{"formula": "HfSTe", "case": "vanadium dopant on a hafnium site in a sheet, biaxial strain ε∥ = +2%, V doping level 25%", "xc": "PBE", "thickness between the outermost atoms [Å]": 3.149, "average distance from the dopant site to its 3 nearest neighbors [Å]": 2.486, "per-atom area change ΔA/A0 [%]": 0.000}
{"formula": "rhombohedral ordered Ga₀.₆Al₀.₄As", "sg": "R3m", "xc": "PBEsol", "lattice parameter a [Å]": 4.007, "cell parameter along the c axis [Å]": 49.04, "density [g/cc]": 4.658, "mean NN distance [Å]": 2.452, "shortest interatomic distance [Å]": 2.448}
{"formula": "rhombohedral cadmium(II) iodide", "sg": "R3m", "xc": "r²SCAN+rVV10", "computed electronic band gap [eV]": 2.63, "expt.": "CdI2 (phase not stated): band gap = 3.5 eV"}
{"formula": "In3GaSe4", "sg": "Pm", "case": "sheet, 1 layer", "xc": "optB88-vdW", "remark": "doubtful", "EA [eV]": 4.73}
{"formula": "β-cristobalite silicon dioxide", "sg": "I-42d", "xc": "r²SCAN", "computed minimum direct band gap [eV]": 6.343, "expt.": "SiO2 (P42/mnm): optical gap = 8.75 eV (single crystal, 290 K, optical absorption threshold)"}
{"formula": "GaNbO4", "sg": "Cmmm", "case": "(010) surface, 13.4 Å film", "xc": "PBEsol", "surface formation energy [J m-2]": 0.28}
{"formula": "Cu3Au-type Ir₃Sc", "case": "(111) face, 4.5 Å thick film", "xc": "PBEsol", "density of states within about 0.2 eV of the Fermi energy [states/eV per atom]": 1.063}
{"formula": "KLaHf2O6", "sg": "I-42m", "xc": "PBEsol", "remark": "without LO-TO splitting", "ω_max(Γ) [cm^-1]": 798}
{"formula": "TaNbCN", "sg": "Cm", "xc": "MACE-MPA-0 (machine-learned potential)", "remark": "without LO-TO splitting", "ω_max(Γ) [cm^-1]": 480}
{"formula": "monoclinic tantalum diarsenide", "sg": "C2/m", "case": "(100) face, 8.1 Å thick film", "xc": "PBEsol", "mean NN distance [Å]": 2.606, "film thickness measured between the outermost atomic centers [Å]": 6.602, "shortest interatomic distance [Å]": 2.551}
{"formula": "zinc-blende InP", "sg": "F-43m", "case": "(110) surface, 8.3 Å film", "xc": "r²SCAN", "ionization energy [eV]": 5.46, "expt.": "ionisation energy = 5.85 eV ((110) face, photoemission)"}
{"formula": "rhombohedral ordered Si₀.₅Ge₀.₂₅Sn₀.₂₅", "sg": "R3m", "case": "(11-20) face, 6.2 Å layer with hydrogen surface passivation", "xc": "LDA", "ionization energy [eV]": 4.83}
{"formula": "tetragonal RuHfCaSrO₆", "sg": "I-4", "xc": "PBEsol", "cell volume per atom [A^3/atom]": 12.3}
{"formula": "trigonal Ge₂SbGaTe₅", "sg": "P3m1", "case": "neutral vacant germanium site (site 1 of 2), 36-site supercell, all Δμ = 0 relative to the elemental phases", "xc": "PET-OMat-S (machine-learned potential)", "remark": "doubtful: it includes the strain energy of another functional's geometry", "E_form [eV]": 0.80}
{"formula": "Sc2Se3", "sg": "Pnma", "case": "(010) surface, 3.8 Å film", "xc": "HSE06", "EA [eV]": 3.69}
{"formula": "tetragonal GaNaSe₂", "sg": "I4/mcm", "case": "(101) face, 7.4 Å thick film", "xc": "optB88-vdW", "EA [eV]": 3.43}
{"formula": "orthorhombic CoPI", "sg": "Pca2₁", "case": "two-dimensional structure, 2-layer", "xc": "LDA", "work function Φ [eV]": 5.09}
{"formula": "tetragonal ordered Na₂Se₀.₅S₀.₅", "sg": "P4/mmm", "xc": "revPBE", "cell volume per atom [A^3/atom]": 26.2}
{"formula": "trigonal ZnPbSSe", "sg": "P3m1", "case": "aluminum dopant on a lead site (3-fold site), 12.5% Al substitution", "xc": "PBE+D3(BJ)", "lattice parameter a [Å]": 3.903, "cell parameter along the c axis [Å]": 15.33, "average distance from the dopant site to its 3 nearest neighbors [Å]": 2.366, "volumetric strain based on volume per atom [%]": 0.659}
{"formula": "tetragonal ordered Hf₀.₅Zr₀.₅GeS", "sg": "P4mm", "case": "phosphorus dopant on a sulfur site (next to 4 Hf and 1 Zr), 1 out of 8", "xc": "r²SCAN", "lattice parameter a [Å]": 3.622, "cell parameter along the c axis [Å]": 8.028, "average distance from the dopant site to its 5 nearest neighbors [Å]": 2.682, "volumetric strain based on volume per atom [%]": 0.138}
{"formula": "cubic CuCo₃", "sg": "Pm-3m", "xc": "TPSS", "remark": "doubtful: it includes the strain energy of another functional's geometry", "enthalpy of formation [eV per atom]": 0.12}
{"formula": "rhombohedral Zr₅CN₄", "sg": "R-3m", "xc": "LAK", "remark": "doubtful: it includes the strain energy of another functional's geometry", "enthalpy of formation [eV per atom]": -1.66}
{"formula": "orthorhombic CdAs", "sg": "Pbca", "case": "(001) face, 12.3 Å thick film", "xc": "LDA", "EA [eV]": 4.31}
{"formula": "hexagonal MoNbCN", "sg": "P6₃mc", "case": "phosphorus dopant on a carbon site, 1 out of 8", "xc": "PBE", "lattice parameter a [Å]": 2.951, "cell parameter along the c axis [Å]": 11.65, "average distance from the dopant site to its 6 nearest neighbors [Å]": 2.342, "volumetric strain based on volume per atom [%]": 2.556}
{"formula": "tetragonal Al₄CuRh", "sg": "I422", "case": "(100) face, 6.0 Å thick film", "xc": "PET-MAD-S 1.6 (machine-learned potential)", "surface formation energy [J m-2]": 1.73}
{"formula": "tetragonal ordered Zn₀.₅Cd₀.₅O", "sg": "P4/mmm", "case": "(110) face, 9.2 Å thick film", "xc": "PBE", "surface formation energy [J m-2]": 0.38}
{"formula": "trigonal ordered In₀.₅Al₀.₅N", "sg": "P3m1", "case": "neutral vacant aluminum site, 36-site supercell, all Δμ = 0 relative to the elemental phases", "xc": "PBEsol", "E_form [eV]": 8.73}
{"formula": "Cd2ZnTe3", "sg": "Imm2", "xc": "RPBE", "computed electronic band gap [eV]": 0.74}
{"formula": "tetragonal molybdenum mononitride", "sg": "I4/mmm", "case": "(110) face, 4.0 Å thick film", "xc": "PBEsol", "mean NN distance [Å]": 1.955, "film thickness measured between the outermost atomic centers [Å]": 2.103, "shortest interatomic distance [Å]": 1.955}
{"formula": "hcp magnesium metal", "sg": "P6₃/mmc", "case": "(10-10) face, 11.0 Å thick film", "xc": "PBEsol", "surface formation energy [J m-2]": 0.67, "expt.": "Mg (P63/mmc): mean surface energy = 0.79 J/m²"}
{"formula": "orthorhombic SnGeHfSiO₈", "sg": "Imm2", "xc": "SevenNet-l3i5 (machine-learned potential)", "cell volume per atom [A^3/atom]": 10.7}
{"formula": "Bi2Sb2SeTe5", "sg": "C2/m", "case": "sheet, 3 layers", "xc": "r²SCAN+rVV10", "ionization energy [eV]": 5.05}